{"formula": "Hg6 S3 Se2 Te1", "sg": "P31m", "case": "on the lattice of Cd6S3Se2Te", "xc": "M06-2X", "calculated energy gap [eV]": 2.4}
{"formula": "2H-WS2", "case": "+1.5% biaxial strain in the (0001) plane, other dimensions held", "experiment": "unstrained WS2 (2H, P63/mmc): band gap 1.35 eV (single crystal, 300 K, indirect, optical absorption)", "xc": "HSE06+D3(BJ)", "calculated energy gap [eV]": 1.3}
{"formula": "Ge1 O2", "sg": "P1", "experiment": "Ge1 O2 (rutile, P42/mnm): band gap 4.68 eV", "xc": "HSE06 hybrid DFT", "calculated energy gap [eV]": 5.6}
{"formula": "Ba3 Nb1 O9 Sr1 Ta1", "sg": "P3m1", "xc": "DFT (PBEsol)", "calculated energy gap [eV]": 3.2}
{"formula": "In4AlSb5", "sg": "I-4m2", "case": "+2.25% shear strain between [110] and [001]", "xc": "HSE06 hybrid DFT", "calculated energy gap [eV]": 0.5}
{"formula": "Nb1 O6 Sn1 Ta1", "sg": "Cm", "xc": "HSE06 hybrid DFT", "calculated energy gap [eV]": 3.3}
{"formula": "Ag3 F7 Sn1", "sg": "Cm", "xc": "HSE06 hybrid DFT", "calculated energy gap [eV]": 2.8}
{"formula": "H", "sg": "Pa-3", "case": "at 4 GPa", "experiment": "H2 (solid, P63/mmc) at ambient pressure: band gap 15.0 eV (solid molecular hydrogen)", "xc": "QSGW", "calculated energy gap [eV]": 14.2}
{"formula": "Hf2 Ir1 Ti3", "sg": "R-3m", "xc": "r2SCAN meta-GGA", "calculated energy gap [eV]": 0.0}
{"formula": "cubic ZnTe", "experiment": "band gap 2.3 eV (bulk)", "xc": "HSE06 hybrid DFT", "calculated energy gap [eV]": 2.2}
{"formula": "O5 Ru1 W1", "sg": "Amm2", "xc": "HISS+SOC", "calculated energy gap [eV]": 0.0}
{"formula": "2H-TaTe2", "sg": "P63/mmc", "experiment": "TaTe2 (C2/m): band gap 0 eV (metallic, no gap)", "xc": "HSE06 hybrid DFT", "calculated energy gap [eV]": 0.0}
{"formula": "Ge1 Sn1", "sg": "P63mc", "xc": "mBEEF", "calculated energy gap [eV]": 0.0}
{"formula": "As5 B2 In3", "sg": "Imm2", "xc": "HSE06 hybrid DFT", "calculated energy gap [eV]": 0.6}
{"formula": "K1 O3 P1", "sg": "R3m", "xc": "PBE0@PBE", "calculated energy gap [eV]": 5.9}
{"formula": "In2 Se1 Te1", "sg": "Cm", "case": "+3% uniaxial strain along [010]", "xc": "HSE06+D3", "calculated energy gap [eV]": 0.9}
{"formula": "Al1 Cd1 N3 Si1", "sg": "P21", "xc": "M11", "calculated energy gap [eV]": 8.7}
{"formula": "Ga2 N4 Sn1 Zn1", "sg": "Pmm2", "xc": "HSE06 hybrid DFT", "calculated energy gap [eV]": 1.1}
{"formula": "Ge1 O4 Sn1", "sg": "P21/c", "xc": "HISS", "calculated energy gap [eV]": 4.3}
{"formula": "Ba2 O6 Se1 Zn1", "sg": "Fm-3m", "xc": "mBEEF", "calculated energy gap [eV]": 0.0}
{"formula": "Cd1 H6 Sr2", "sg": "Fm-3m", "case": "on the lattice of Ba2CdH6", "xc": "HSE06 hybrid DFT", "calculated energy gap [eV]": 2.0}
{"formula": "Ag1 Au1 La1 Si2", "sg": "F222", "xc": "BLYP", "calculated energy gap [eV]": 0.0}
{"formula": "wurtzite BeO", "case": "+1.8% shear strain between [0001] and [1-100]", "experiment": "unstrained BeO (wurtzite, P63mc): band gap 10.5 eV (approximate value)", "xc": "DFT (PBEsol)", "calculated energy gap [eV]": 7.4}
{"formula": "SrCa2Zn2", "sg": "Cmmm", "xc": "r2SCAN meta-GGA", "calculated energy gap [eV]": 0.0}
{"formula": "Ti4S5Se3", "sg": "Pm", "case": "on the lattice of Zr4S5Se3", "xc": "HSE06 hybrid DFT", "remark": "doubtful: a control may not isolate what it is meant to, or may not be quite as described", "calculated energy gap [eV]": 1.1}
{"formula": "Ca1 P4 Sr7", "sg": "R3m", "xc": "HSE06+D3(BJ)", "calculated energy gap [eV]": 0.0}
{"formula": "Ag2 Bi1 Cl6 K1", "sg": "R-3", "xc": "HSE06 hybrid DFT", "calculated energy gap [eV]": 4.5}
{"formula": "HfSnS4", "sg": "P-3m1", "case": "1 + 1 superlattice", "xc": "HSE06+D3(BJ)", "calculated energy gap [eV]": 1.9}
{"formula": "Be5STe4", "sg": "R3m", "xc": "PBEsol+U", "calculated energy gap [eV]": 1.6}
{"formula": "Cl6 Mg1 Rb1 Rh1", "sg": "P312", "xc": "evGW0@PBEsol", "calculated energy gap [eV]": 4.4}
{"formula": "As1 Ba1 Ge1 Rh2", "sg": "I4mm", "xc": "rev-vdW-DF2", "calculated energy gap [eV]": 0.0}
{"formula": "Si2 Ti1 V1", "sg": "Pmc21", "xc": "DFT (PBEsol)", "calculated energy gap [eV]": 0.0}